| formula | symmetry | theory | density of states within about 0.2 eV of the Fermi level [states/eV per atom] | mean Fermi velocity [10⁵ m/s] | shear modulus (Hill average) [GPa] | Young's modulus (Hill average) [GPa] | elastic constant C11 [GPa] | elastic constant C12 [GPa] | experiment |
|---|---|---|---|---|---|---|---|---|---|
| rock-salt YS | Fm-3m | PBEsol | 0.437 | 9.022 | 49.66 | 128.5 | 263.2 | 24.51 | shear modulus = 48.88 GPa (NaCl type, polycrystal), Young's modulus = 125.5 GPa (single crystal, isotropic average of ultrasonic single-crystal elastic constants), C11 = 250 GPa, C12 = 20 GPa |